| formula | symmetry | case | theory | remark | result | lab value |
|---|---|---|---|---|---|---|
| GaF3 | R-3c | on the r2SCAN structure | mTASK | - | calculated least direct gap 8.22 eV | band gap 9.8 eV |
| PtSe2 (platinum diselenide) | No. 164 | - | r²SCAN | the highest polar mode's | TO phonon at Γ 230 cm⁻¹ | - |
| HoN | Fm-3m | - | BEEF-vdW | - | lattice constant a 4.887 Å | a = 4.87 Å (powder) |
| ZnCs2Ge3Se8 | No. 19 | structure from r2SCAN with the rVV10 vdW correction | HSE06 with spin-orbit coupling | - | calculated least direct gap 2.26 eV | band gap 2.31 eV (orthorhombic) |
| CsCl-type CsI | Pm-3m | - | GGA-PBE | - | energy of formation -1.54 eV per atom | formation enthalpy -83.9 kcal/mol (298 K) |
| sulvanite (VCu3S4) | - | - | PBE+U | - | volume 20.2 Å³ per atom | volume 19.59 Å³/atom (diffraction) |
| yttrium iron garnet (YIG) | - | - | HSE | - | bulk modulus 164 GPa | bulk modulus 163.1 GPa (garnet, single crystal, 298 K, from single-crystal stiffnesses) |
| 2-MnP4 | P-1 | on the r2SCAN structure | r²SCAN with independent particles and HSE06's gap, where absorption reaches 1 per μm | by direct transitions alone, 0.39 eV above the indirect gap | calculated optical gap 1.93 eV | MnP4 (monoclinic 8-layer (8L), C2/c): band gap 0.28 eV (single crystal, thermal gap, twice the resistivity activation energy, resistivity vs temperature) |
| baddeleyite (zirconium dioxide) | - | - | HSE06+D3 | - | calculated least direct gap 5.38 eV | smallest direct gap 5.3 eV (monoclinic, electron energy loss spectroscopy) |
| Cr5B3 | No. 140 | - | SCAN | - | energy of formation -0.25 eV per atom | formation enthalpy -248.9 kJ/mol (tetragonal, 298 K) |
| Sr2YTaO6 (strontium yttrium tantalate) | No. 14 | - | revPBE+D3 | - | lattice constant a 5.809 Å; lattice constant b 5.892 Å; lattice constant c 10.078 Å; cell angle β 125.01 degrees | - |
| Ti2CS MAX phase | - | - | r²SCAN | - | cohesive energy 6.40 eV per atom | - |
| tetragonal pentavanadium trisilicide | - | - | r²SCAN+D4 | - | net moment 0.00 μB per atom | - |
| tetragonal yttrium orthophosphate | - | - | vdW-DF2 | - | lattice constant a 7.013 Å; lattice constant c 6.165 Å | a = 6.89, c = 6.04 Å (xenotime, natural mineral) |
| filled skutterudite Fe4CeP12 | No. 204 | - | BLYP | - | energy of formation -0.48 eV per atom | - |
| InKSe2 | No. 15 | - | optB88-vdW | - | volume 32.0 Å³ per atom | volume 31.17 Å³/atom (diffraction) |
| Tl3AsSe3 (thallium arsenic selenide) | No. 160 | - | HSEsol | - | calculated band gap 0.90 eV | band gap 1.3 eV |
| Cs2AgF4 | Cmce | - | GGA-PBE | - | volume 22.7 Å³ per atom | Cs2AgF4 (I4/mmm): volume 21.27 Å³/atom (diffraction) |
| PbAg7P3S12 | No. 14 | single point on the r2SCAN geometry | r²SCAN with independent particles and HSE06's gap, where absorption reaches 1 per μm | - | calculated optical gap 2.95 eV | PbAg7P3S12 (monoclinic): band gap 2.09 eV |
| chalcopyrite zinc silicon arsenide | - | single point on the r2SCAN geometry | GGA-PBEsol | on the structure from r²SCAN | electronic permittivity 13.1 | electronic permittivity 10.308 (in the basal plane) |
| orthorhombic chromium monoboride | - | - | vdW-DF-cx | - | net moment 0.00 μB per atom | - |
| FeGa3 | P42/mnm | on the r2SCAN structure | LC-ωPBE | - | calculated band gap 4.87 eV | - |
| Hg6Cs2S7 | No. 102 | structure from r2SCAN with the rVV10 vdW correction | r²SCAN with spin-orbit coupling | - | calculated band gap 0.98 eV | band gap 1.64 eV (direct) |
| AlTa4C3 MAX phase | - | - | GGA-PBE | - | isotropic shear modulus 149 GPa; isotropic Young's modulus 369 GPa; isotropic Poisson's ratio 0.241; elastic constant C11 454 GPa; elastic constant C12 130 GPa; elastic constant C13 139 GPa | shear modulus 132 GPa (β, 413 MAX phase), Young's modulus 324 GPa, Poisson's ratio 0.23 (β) |